Calculated properties

hybrid DFT (HSE06) predicts that an Au-on-Hf substitution (AuHf) in baddeleyite-type HfO2 (charge -2, spin 1/2, about C1 symmetry, nucleus: O with 2 Hf at 1.98 to 2.10 Å and 1 Au at 2.06 Å, 2.06 Å from the atom with the most spin) has an isotropic hyperfine interaction with the oxygen-17 nucleus of -60.5 MHz, an anisotropic part b of the ¹⁷O hyperfine interaction (A∥ = a_iso + 2b) of -15.4 MHz, an oxygen-17 quadrupole coupling constant (QCC) of -3.95 MHz, a η of 0.37, a spin-up minus spin-down electron count in the atom's Voronoi cell of 0.093 electrons and a s contribution to the site's PAW-sphere spin magnetisation of 0.007 electrons. RPBE//rev-vdW-DF2 predicts that the surface reaction CH3CH2CH_ads → CH3CH2C_ads + H_ads on single-crystal Mo(110) has a reaction barrier measured from the adsorbed reactant of 0.11 eV. LDA on r2SCAN+rVV10 geometries predicts that a shorted capacitor of wurtzite ZnO (0001) between Ru(0001) electrodes (8 cation planes thick, hcp Ru strained to fit the film, abrupt single-domain model) (remark: not checked against measurements; carriers spilled into the film in r2SCAN+rVV10, so barriers and fields reflect a pinned band edge, not the interface) has an out-of-plane electric field E_z inside the film (negative if antiparallel to P) of 4.9 MV/cm. ωB97M-V/SMD//B3LYP-D4 gives the second transition state in the aqueous cleavage of the Ge-H bond of GeH(GeH3)2-H (a cluster model of germanium) by OH⁻ (6 further explicit waters, etchant at 1 mol/L, direct path with no adduct; at this point: H transfer) an IAO partial charge of the central Ge of 0.56 e and a net atomic charge of the leaving H from IAO population analysis of -0.42 e. DD-PBE0 gives F occupying the oxygen site in amorphous 2:2:1 In-Ga-Zn oxide (site: O, original bonds: O–Ga 1.83 Å, O–Ga 1.87 Å, O–In 2.19 Å) (remark: a learned potential made the glass; not checked against measurements; one site in one model) an E_c − ε(+/−) of -0.20 eV. DFT (r2SCAN) predicts that an Cu-atom interstitial in amorphous SiCN:H film material with hydrogen concentration of 39 at.% (q = +1, mean over supercells) (remark: not checked against measurements; the glass is a bond-switching model) has an E_m for migration 10 Å away from the lowest-energy site of 1.39 eV. rev-vdW-DF2 gives the reaction Ti(N(CH3)2)(Cp)* → Ti(N(CH3)2)* + (Cp)* on Al-terminated Al3Ti(110) (remark: the program warned about an electronic state) a Ti-C bond length in the transition state (breaking bond) of 3.67 Å, a rigid-slab imaginary frequency at the first-order saddle point, given as a positive number of 38 1/cm, a net Bader charge of the adsorbate at the transition state of -0.71 e and a ΔZPE‡ (forward) of -0.09 eV. r2SCAN+rVV10 on r2SCAN geometries predicts that interstitial Al in amorphous MgAl2O4 (E_F at midgap) (remark: not checked against measurements; a learned potential made the glass) has a minimum-energy charge state q of 3 e. RPBE//r2SCAN+rVV10 gives the etch step (*Si)2(*SiH)SiH + HF(g) + NH3(g) → (*Si)2(*SiH)SiF + H2(g) + NH3(g) (HF replacing H, with NH3 as the proton's relay) on Si(100)-(2×1) passivated with one H per dimer atom (two per dimer) (1.18 nm² surface cell) (remark: not checked against measurements) a pre-reaction coadsorption energy of both molecules, negative when bound of -0.26 eV, a reaction energy from the separated reactants to the separated products of -0.85 eV, an energy of the adsorbed products relative to the separated reactants, before desorption of -0.63 eV and an energy required to desorb both product molecules into the gas phase of -0.22 eV. PBE0-D3(BJ)//ωB97X-D3(BJ) predicts that the gas-phase dissociative electron attachment e⁻ + Ga(NEt2) → Ga⁻ + NEt2 (remark: not checked against measurements; an atom's spin-orbit lowering may be too small) has a thermochemical threshold at 0 K of 2.65 eV. B3LYP-D4/C-PCM predicts that the aqueous PO(OH)2-OSi(OH)3 + HF reaction (P–O cleavage, cluster model of phosphosilicate glass) (3 additional explicit water molecules, 1 M etchant, associative mechanism) (remark: this method missed its lab check) has a Gibbs free energy at 25 °C of the upper point relative to the lower point (points taken from the ωB97M-V barrier) of 128.6 kJ mol⁻¹. transition-state theory with Eckart tunneling on CCSD(T)//ωB97X-D3(BJ) predicts that the reaction TiCl4(g) + SiHCl3(g) → Ti(SiCl3)Cl3(g) + HCl(g) (remark: not checked against measurements; its basis overbinds saddles with such heavy atoms, so the barrier is probably too low) has a log₁₀ of the second-order rate constant (cm³ molecule⁻¹ s⁻¹) in the infinite-pressure limit at 100 °C of -43.2, a log₁₀ of the second-order rate constant (cm³ molecule⁻¹ s⁻¹) in the infinite-pressure limit at 200 °C of -37.0, a log₁₀ of the second-order rate constant (cm³ molecule⁻¹ s⁻¹) in the infinite-pressure limit at 300 °C of -32.9 and a log₁₀ of the second-order rate constant (cm³ molecule⁻¹ s⁻¹) in the infinite-pressure limit at 400 °C of -30.1. RPBE on r2SCAN+rVV10 geometries predicts that single Co atom on free-standing pristine h-BN monolayer (remark: not checked against measurements; assumes that the spin changes freely) has a permeation barrier across the sheet, referenced to the landing site of 4.53 eV. DFT-PBEsol gives the band of the O-H stretch of hydrogen-bonded OH bonded to two Ga (the 3rd highest in wavenumber of 4 such; 2 modes per cell) on Ga2O3(010) (β phase, hydroxylated, terminal OH 5.8/nm², bridging OH 5.8/nm²) (cell area 1.4 nm²) (remark: not checked against measurements) an IR band intensity per simulation cell (electric field along the surface normal) of 150 km/mol. r2SCAN+rVV10//rev-vdW-DF2 gives the reaction C2* → 2 C* on Si-terminated PtSi(011) (axes b < a < c) (remark: not checked against measurements) a ΔE_r (each adsorbed species calculated separately) of 1.69 eV. HSE06 on r2SCAN geometries gives an O atom (bonded to 1 In and 3 Zn; 2.42 Å from the defect) at interstitial H (charge +1; as a hydroxyl; nearest metals Zn at 2.3 Å, Zn at 2.5 Å, In at 2.6 Å, Zn at 2.9 Å and In at 2.9 Å) in amorphous indium zinc oxide with an atomic In:Zn ratio of 1:1 (remark: such values missed their lab check; a learned potential made the glass) a ¹⁷O C_Q of 1.30 MHz. transition-state theory on ωB97M-V//r2SCAN+rVV10 predicts that H2O adsorbed on a full inhibitor layer of pivalic acid (bound by tBuCOOH + OH* → C5H9O2* + H2O; 2.8 per nm²) on amorphous SiO2 surface with an OH density of 4.1 nm⁻² (1.45 nm² supercell) (remark: r2SCAN+rVV10 missed its lab check on layers' densities and losses; one patch of a glass that a learned potential made; the slab has a lower form) has an Arrhenius activation energy for molecular desorption (250 °C) of 0.38 eV, a log10 of the first-order rate constant for molecular desorption in s⁻¹ at 150 °C of 10.0, a log10 of the first-order rate constant for molecular desorption in s⁻¹ at 250 °C of 10.9, a log10 of the first-order rate constant for molecular desorption in s⁻¹ at 350 °C of 11.5 and a log10 of the first-order rate constant for molecular desorption in s⁻¹ at 450 °C of 11.9. transition-state theory on optB88-vdW//r2SCAN+rVV10 predicts that the reaction Ru(tmm)(CO)3 → Ru(tmm)(CO)2* + CO* (Ru(tmm)(CO)3 = tricarbonyl(trimethylenemethane)ruthenium) at a full inhibitor layer of hexanethiol (bound by HexSH → C6H13S* + ½ H2; 5.6 per nm²), less one molecule per cell, on bare TiN(100) slab (surface cell area 1.78 nm², p = 10 Pa) (remark: not checked against measurements; a higher saddle may lie on the way; from a constrained structure, not a true saddle; its electronic state is in doubt; with estimated vibrations) has a log10(k/s⁻¹) from the adsorbed state at 250 °C of -11.5. LDA on r2SCAN+rVV10 geometries predicts that a wurtzite-structured Al0.67Sc0.33N(0001) thin film with nitrogen-terminated WN(0001) top and bottom electrodes shorted together (abrupt-interface single-domain slab with 8 cation planes, minority cations forming ordered zigzag chains, film lattice imposed in plane on NiAs-type WN) (remark: the same calculation in r2SCAN+rVV10 missed its lab check; an electrode reconstructed; a band edge is near the Fermi level in r2SCAN+rVV10, so carriers may spill into the film; includes any change in the interface's bonding) has an electron barrier change ΔΦ_n upon polarization switching (away from the electrode minus toward it) of -0.35 eV. PBEsol on rescaled r2SCAN geometries gives an unsupported (100) film with a thickness of 1.43 nm, made of Cu [Fm-3m] (at 300 K, for charge transport in the [011] direction in a slab of 8 atomic planes) (remark: not checked against measurements) a ballistic conductance divided by width (G_b/W) of 21.1 G₀/nm, a specific ballistic conductance G_b/A of 1.15 ×10¹⁵ S/m², a ballistic conductance per area normalized to the bulk value of 0.968 and a conductivity ratio σ/σ_bulk assuming equal, constant relaxation times of 0.889. r2SCAN+rVV10//rev-vdW-DF2 predicts that the reaction HCl* → Cl* + H* on Si-terminated TiSi(210) (axes b < c < a) (remark: not checked against measurements) has a ΔE_r (each adsorbed species calculated separately) of -1.26 eV. DFT (r2SCAN) predicts that a Zn atom (bonded to 4 O at 1.96 to 2.17 Å) in amorphous gallium zinc oxide with an atomic Ga:Zn ratio of 1:5 (quenched, defect-free, sample ID 1) (remark: such values missed their lab check; a learned potential made the glass; the sign means little, as η is near 1) has a ⁶⁷Zn quadrupolar coupling constant C_Q of -14.7 MHz and a quadrupole asymmetry parameter η of 0.98. r2SCAN+rVV10 gives Ce-doped polar orthorhombic Hf0.25Zr0.75O2 (Pca2₁) with Ce on 3.12% of cation sites (stress-free cell, one SQS of composition Zr24Hf7CeO64, uniform +P to -P reversal, polar ↔ spacer layers) (remark: this method missed its lab check; another path to the same state is lower; real films switch at far lower fields) an E_c (intrinsic, max. path slope, forward) of 16.1 MV/cm and a backward-switching intrinsic E_c, from the steepest gradient of the energy–polarization path of 16.0 MV/cm. DFT (r2SCAN) gives a pair made of a B-on-Mg substitution and a vacancy on the O sublattice (BMg–VO) in periclase (MgO) (charge +3, Cs symmetry, local vibrational mode: the 3rd highest of 4, mostly of atoms other than the defect's B) (remark: its lab check passed, but had no case like this) an ω_harm of 866 1/cm and an ω_harm (defect B: ¹¹B → ¹⁰B) of 868 1/cm. DFT (r2SCAN) gives an In atom (bonded to 5 O; to 6 O without the defect; 3.68 Å from the defect) at interstitial H (charge -1; as H on metal; nearest metals Ga at 1.7 Å, In at 2.0 Å, Ga at 3.3 Å, In at 3.3 Å and In at 3.4 Å) in amorphous indium gallium oxide with an atomic In:Ga ratio of 1:1 (remark: not checked against measurements; a learned potential made the glass; usually not the lowest form at this charge; without the cell's charged background, about 0.2 eV higher per unit of positive charge; with the core hole its sign may differ) an initial-state In 1s binding energy relative to the average for indium in the defect-free film of -0.70 eV and a change in the atom's initial-state In 1s binding energy on introducing the defect of -0.19 eV. r2SCAN+rVV10 gives SiMe3Cl adsorbed on θ-TaN(0001), with a full layer of NH in the places of the next N (coverage 1.12 per nm², intact) (remark: not checked against measurements; an idealized termination) an adsorption energy E_ads (negative = exothermic) of -0.49 eV. ωB97X-D3(BJ) predicts that gaseous SbOF⁺ (doublet, cation of: fluorooxoantimony) has an antimony–oxygen distance of 1.914 Å, an antimony–fluorine distance of 1.845 Å and a ∠F–Sb–O of 93 degrees. r2SCAN+rVV10//rev-vdW-DF2 gives CH3CH2C/γ-TiAl(110) (Al-terminated) (remark: the same calculation in rev-vdW-DF2 missed its lab check; the slab's lower magnetic state isn't used) a formation energy w.r.t. CH4(g) + H2(g) of 2.25 eV. r2SCAN+rVV10//rev-vdW-DF2 predicts that the (310) surface of CoSi2 [Fm-3m] (remark: not checked against measurements) has a workfunction of 4.69 eV. In the lab, CoSi2 (Fm-3m) shows a work function of 4.77 eV (photoemission in ultrahigh vacuum). HSE06 on r2SCAN geometries gives an O atom (bonded to 1 In, 1 Ga and 1 Zn; 2.93 Å from the defect) at an O vacancy holding one H (charge +1; as H on metal; the missing O was bonded to 1 In, 1 Ga and 2 Zn; nearest metals Zn at 1.8 Å, In at 2.2 Å, Zn at 2.3 Å, Zn at 3.0 Å and Ga at 3.1 Å) in InGaZnO4 quenched into the amorphous state at 3 K ps⁻¹ (remark: such values missed their lab check; a learned potential made the glass) a ¹⁷O C_Q of 5.81 MHz. rev-vdW-DF2 predicts that interstitial O in the subsurface of Si-terminated tetragonal WSi2(112) (4 O adatoms per cell (4.8 nm⁻²), the most weakly bound one moved to its preferred subsurface site no deeper than 2.15 Å while the rest remain adsorbed) has a height of O relative to the top atomic plane of the clean surface of -1.03 Å, a shortest O–Si distance of 1.69 Å, a distance from O to its nearest O neighbor in the adlayer of 2.41 Å and a Bader net atomic charge Q(O) of -1.63 e. r2SCAN + SOC gives La5Ru3Al2 [I213] (r2SCAN structure) a G/A (ballistic) across (001) of 0.238 ×10¹⁵ S/m², a G/A (ballistic) across (110) of 0.236 ×10¹⁵ S/m² and a G/A (ballistic) across (111) of 0.237 ×10¹⁵ S/m².